Compound  Symmetry  System  Functional  Remark  Result  observed
As2 B1 Ga1  P3m1  -  DFT-PBEsol  -  elastic modulus C<sub>33</sub> 245.2 GPa; elastic modulus C<sub>44</sub> 49.87 GPa; polycrystalline Poisson's ratio ν (Hill average) 0.232; hardness (Vickers, empirical estimate) 9.018 GPa; longitudinal wave speed c<sub>L</sub> in a polycrystal 5.655 km s⁻¹; transverse wave speed c<sub>T</sub> in a polycrystalline solid 3.339 km s⁻¹  -
vacancy-ordered double perovskite cesium hexachlorotellurate(IV)  -  uniaxial strain ε = -1.6% along [110]  PET-MAD-S 1.6 (machine-learned potential)  -  atomic volume 32.3 A^3/atom  unstrained Cs2TeCl6 (Fm-3m): volume 31.69 Å³/atom (diffraction)
Co5 Ge3 Ni1 Si3  Imm2  -  SevenNet-l3i5 (machine-learned potential)  doubtful: it relaxed to a cell whose proportions differ from the given one's by over 8%  atomic volume 11.7 A^3/atom  -
SnPtS4  P-3m1  -  PBE+D3(BJ)  -  mass per unit volume 6.091 g/cc; average distance from each atom to its closest neighbor 2.485 Å; unit-cell parameter a 3.614 Å; lattice constant c 10.65 Å; S-site bond length averaged over the 3 nearest neighbours 2.485 Å  -
Eu6 Fe1 Ni1 Tl1  Immm  -  PBE+U  -  atomic volume 33.0 A^3/atom  -
Mo1 Ru1  R-3m  -  vdW-DF-cx  -  electronic density of states near the Fermi level (within about 0.2 eV) 1.032 states/eV per atom; average band velocity magnitude at E<sub>F</sub> 5.554 10⁵ m/s; energy relative to the P-3m1 phase 8.25 meV per atom  -
ScAl2InO6  R3  -  DFT-PBE  -  mass per unit volume 4.991 g/cc; average distance from each atom to its closest neighbor 1.940 Å; unit-cell parameter a 5.155 Å; lattice constant c 13.43 Å; Al-site bond length averaged over the 6 nearest neighbours 1.952 Å  -
B1 strontium monoselenide  -  uniaxial strain ε = -2.4% along [001]  DFT-PBEsol  -  hole conductivity effective mass (directional harmonic mean) 0.420 m₀; strain energy E<sub>s</sub> 6.275 meV per atom; uniaxial stress (tension positive) -2.894 GPa  -
Hf2 O7 S1 Si2  Cm  +1.8% shear deformation between [100] and [010]  DFT (r2SCAN)  -  average distance from each atom to its closest neighbor 1.740 Å; shortest center-to-vertex distance in the Si coordination polyhedron 1.615 Å; longest Si bond length in the first coordination shell 1.672 Å  -
Nb1 W1  Cmmm  uniaxial strain ε = +1.5% along [010]  PET-OMat-S (machine-learned potential)  -  strain energy E<sub>s</sub> 1.768 meV per atom; uniaxial stress (tension positive) 2.266 GPa  -
boron nitride  Fmm2  -  DFT (LDA)  -  atomic volume 8.8 A^3/atom  BN (F-43m): volume 5.91 Å³/atom (diffraction)
S8 Se2 Sn4 Ti1  P3m1  -  optB88-vdW  -  theoretical direct gap E<sub>g</sub>,dir 0.267 eV  -
Co1 Te2 Zn1  Pmmm  -  MACE-MPA-0 (machine-learned potential)  -  Voigt–Reuss–Hill shear modulus 28.37 GPa; E<sub>VRH</sub> 73.51 GPa; highest Γ-point phonon frequency of the simulation cell 148.2 cm-1; polycrystalline Poisson's ratio ν (Hill average) 0.295; longitudinal wave speed c<sub>L</sub> in a polycrystal 3.617 km s⁻¹; transverse wave speed c<sub>T</sub> in a polycrystalline solid 1.949 km s⁻¹  -
ordered Cs<sub>0.5</sub>Li<sub>1.5</sub>S  P-3m1  +1% isotropic strain within the (0001) plane  GW (G0W0@LDA)  -  theoretical direct gap E<sub>g</sub>,dir 4.631 eV  -
iron difluoride  P4<sub>2</sub>/mnm  -  DFT-PBEsol  not the ground state  atomic volume 11.7 A^3/atom  volume 12.17 Å³/atom (diffraction)
trigonal tellurium  -  uniaxial strain ε = -4.5% along [1-100]  r2SCAN+D4  -  atomic volume 34.2 A^3/atom  unstrained Te (P3121): volume 33.99 Å³/atom (diffraction)